Simulation summary

Within GW (G0W0@r2SCAN), AlCsS2 (C2/c) (start: r²SCAN) is found to have a calculated VBM–CBM gap of 5.7 eV.

CuSbI (R-3m) was studied in HSE06+D3, where its calculated VBM–CBM gap equals 1.3 eV.

Within GGA-PBE, CsLaRu4Ge4 (P4/mmm) is found to have a calculated VBM–CBM gap of 0.0 eV.

Th3N2Te2F2 (P-3m1) was studied in r²SCAN, where its calculated VBM–CBM gap equals 1.4 eV.

Measurements on SnCaO3 (Pnma) find a band gap of 4.4 eV (powder, diffuse reflectance). perovskite SnCaO3 was studied in HSE, where its calculated VBM–CBM gap equals 4.2 eV.

Mg3TeO6 (R-3) was studied in HSE, where its calculated VBM–CBM gap equals 5.1 eV.

PdK2P2 (Cmcm) was studied in HSE, where its calculated VBM–CBM gap equals 1.8 eV.

Within HSE06+D3, ZnInIO6 (P321) is found to have a calculated VBM–CBM gap of 3.3 eV.